Computed values

defect stannite zinc thiogallate; PBE+D3(BJ); crystal density 3.884 g/cc; average nearest-neighbor distance 2.303 Å; unit cell dimension a 5.167 Å; cell length c 10.66 Å; smallest separation between any gallium atom and another atom 2.298 Å; vs experiment: a = 5.297 Å (tetragonal, powder, XRD); ZnGa2S4 (thiogallate, I-4): density 3.8 g/cm³
Ti3V2N5 (R-3m); r²SCAN; unit cell dimension a 2.965 Å; cell length c 36.13 Å; crystal density 5.715 g/cc; average nearest-neighbor distance 2.087 Å; minimum first-shell distance around N 2.076 Å; longest N–neighbour distance in the first coordination sphere 2.120 Å
B1 scandium monosulfide, under biaxial strain of -1.5% in the (110) plane; r²SCAN; atomic volume 17 Å³/atom; vs experiment: unstrained ScS (Fm-3m): volume 17.23 Å³/atom (diffraction)
Sc2Se2Te, atomically thin sheet, ε_biax = +3.6% in plane; GGA-PBEsol; mh* (harmonic average over directions) 0.191 m_e; total energy per atom referenced to zero strain 19.17 meV atom⁻¹; mean in-plane stress (σxx + σyy)/2 (negative in compression) 3.196 N/m
Sr2RuSnO6 (I4/m), +1.2% uniaxial strain along [100]; vdW-DF-C09 (remark: not the ground state); magnetic moment 0.2 μB per atom
cadmium sulfide (P63/mmc); revPBE+D3(BJ); calculated electronic band gap 0.7 eV; vs experiment: CdS (P63mc): band gap 2.42 eV
NiW (Pmm2), under biaxial strain of -0.5% in the (001) plane; GGA-PBEsol; atomic volume 13 Å³/atom
silica (Ima2), under biaxial strain of +0.5% in the (001) plane; PBE+D3; total energy per atom referenced to zero strain 0.150 meV atom⁻¹; average in-plane stress (σxx + σyy)/2 (tensile > 0) 0.619 GPa
hafnium disulfide, atomically thin sheet, uniaxial Δa/a0 = +2% at fixed transverse dimensions, with a the shortest lattice vector; RPBE; total energy per atom referenced to zero strain 3.095 meV atom⁻¹; σ2D (uniaxial, tensile positive) 1.472 N/m
Zn6Te5O (P31m); r²SCAN; atomic volume 25 Å³/atom
InGaAsSb (Pmm2), under biaxial strain of +1.2% in the (001) plane; GGA-PBE; lowest zone-centre optic mode frequency (negative when imaginary) 49.80 cm-1
CdHgZn2S4 (P3m1), under an applied pressure of 8 GPa; GGA-PBE; atomic volume 21 Å³/atom
Mg5ZnSe6 (R3); PET-MAD-S 1.6 (machine-learned potential); atomic volume 26 Å³/atom
B4SbP3 (P-43m), under biaxial strain of +2% in the (110) plane; GGA-PBE; calculated electronic band gap 0.7 eV
Y2CoMnO6 (P-6m2); MACE-MPA-0 (machine-learned potential); Hill shear modulus 50.71 GPa; VRH Young's modulus 136.2 GPa; C11 180.3 GPa; C12 114.4 GPa; C13 126.6 GPa; C33 217.4 GPa
ScTaGa2 (Pmn21); PET-OMat-S (machine-learned potential); atomic volume 18 Å³/atom